DFT results

Crystal & Symmetry & System & Theory & Remark & Result & experimental value \\
\hline
cesium aluminum silicide (CsAlSi) & P$\bar{6}$m2, no. 187 & - & GGA-PBEsol & - & C$_{44}$ 11.98 GPa; polycrystalline Poisson's ratio ν (Hill average) 0.231; v$_L$ (polycrystal) 4.299 km/s; transverse acoustic velocity v$_T$ in polycrystalline form 2.542 km/s; Θ$_D$ (elastic) 264.9 K & - \\
Ba2Mg2CuAg & Imma & - & r2SCAN+SOC & - & D(E) averaged from about 0.4 eV below to about 0.4 eV above E$_F$ 0.710 states/eV per atom & - \\
HfSTe & P3m1 & - & rVV10 & without LO-TO splitting & top zone-centre optical mode 284 cm⁻¹ & - \\
beta-SeO$_2$ & - & +0.8% biaxial strain in the (001) plane & G0W0+BSE & - & binding energy E$_{bind}$ of the lowest momentum-direct exciton 1.039 eV; first bright exciton energy E$_X$ 4.812 eV; refractive index at 589 nm including excitonic effects 2.104 & unstrained SeO2 (P42/mbc): refractive index = 1.76 (at 589 nm) \\
kesterite Cu2ZnGeS4 & I-4 & +3% biaxial strain in the (100) plane, other dimensions held & GGA-PBEsol & without LO-TO splitting & top zone-centre optical mode 331 cm⁻¹ & - \\
Zr-Au-Al compound ZrAuAl & P$\bar{6}$m2, no. 187 & - & PET-OMAD-S (machine-learned potential) & - & VRH shear modulus G 58.41 GPa; modulus of elasticity (Hill average) 151.5 GPa; C$_{11}$ 225.5 GPa; C$_{12}$ 101.2 GPa; C$_{13}$ 94.30 GPa; C$_{33}$ 133.8 GPa & - \\
ordered In$_{0.5}$Al$_{0.5}$Bi & I$\bar{4}$2d, no. 122 & on the lattice of InGaBi2 & PET-MAD-S 1.6 (machine-learned potential) & without LO-TO splitting & top zone-centre optical mode 289 cm⁻¹ & - \\
strontium thorium chloride (SrThCl$_6$) & R$\bar{3}$, no. 148 & - & r2SCAN+D4 & - & static dielectric constant 7.3 & - \\
TaCu2In & Fm-3m & +3% biaxial strain in the (110) plane, other dimensions held & HSE06 & - & D(E) averaged from about 0.2 eV below to about 0.2 eV above E$_F$ 0.383 states/eV per atom; Fermi-surface average of v$_F$ 4.450 10⁵ m/s; strain energy per atom 27.15 meV per atom; average in-plane normal stress (+ tensile, − compressive) 8.653 GPa & - \\
LaHfBiO6 & P312 & - & GGA-PBEsol & - & compression modulus 124 GPa & - \\
Mo-Co compound Mo$_2$Co & I4/mcm, no. 140 & - & GGA-PBEsol & - & compression modulus 285 GPa & - \\
Ba$_2$BiSbO$_6$ & R$\bar{3}$, no. 148 & at 2 GPa & r²SCAN & - & lattice parameter along the a axis 6.053 Å; c 14.65 Å; mass density 7.518 g cm⁻³; average nearest-neighbor distance ⟨d$_{NN}$⟩ 2.176 Å; average of the 6 shortest interatomic distances from the Ba site 2.869 Å & Ba2BiSbO6 (R-3) at ambient pressure: a = 6.057, c = 14.781 Å (diffraction) \\
SbSO3F & P21/m & - & N12 & - & orientationally averaged effective hole mass (harmonic average) 1.814 m_e & - \\
CsScGeBr$_6$ & P312, no. 149 & - & GGA-PBEsol & without LO-TO splitting & top zone-centre optical mode 254 cm⁻¹ & - \\
MgHfIrTl & F-43m & on the lattice of MgHfIrAl & DD-r2SCANH & - & calculated energy band gap 1.29 eV & - \\
Ga$_2$At$_3$ & I4$_1$/amd, no. 141 & +0.75% biaxial strain in the (110) plane & TPSS & - & calculated energy band gap 0.00 eV & - \\
BaHBrCl & Pm & at 4 GPa & HSE06 & - & lowest zone-center optical phonon frequency (negative if imaginary) 51.17 cm⁻¹ & - \\
strontium silver germanide (SrAgGe$_3$) & I4mm, no. 107 & - & rSCAN & doubtful: it includes the strain energy of another functional's geometry & E$_{form}$ -0.26 eV atom⁻¹ & - \\
Na$_4$Ag$_2$Br$_5$Cl & Cmmm, no. 65 & - & GGA-PBEsol & - & effective mass of electrons 0.30 m_e & - \\
Ba2MgH6 & P-3m1 & - & GGA-PBEsol & without LO-TO splitting & top zone-centre optical mode 1202 cm⁻¹ & - \\
ordered In$_{0.2}$Ga$_{0.8}$P & I$\bar{4}$, no. 82 & - & r²SCAN & - & lowest zone-center optical phonon frequency (negative if imaginary) 101.3 cm⁻¹; κ$_l$,avg (300 K) 48.71 W/mK; κ$_L$ (⊥ c, 300 K) 48.88 W/mK; κ$_L$ along the c axis at 300 K 48.37 W/mK; Tr(κ$_L$)/3 at 300 K with zero isotopic mass variance 50.77 W/mK & - \\
magnesium cadmium mercury telluride (MgCdHgTe$_3$) & Imm2, no. 44 & - & PET-MAD-S 1.6 (machine-learned potential) & - & volume 34.8 Å³/atom & - \\
Li$_2$HgSnSeTe$_3$ & Cm, no. 8 & - & HSE06 & without LO-TO splitting & top zone-centre optical mode 345 cm⁻¹ & - \\
ordered Ge$_{0.4}$Sn$_{0.6}$ & R3m, no. 160 & +3% biaxial strain in the (0001) plane & PET-OMAD-S (machine-learned potential) & - & volume 31.0 Å³/atom & - \\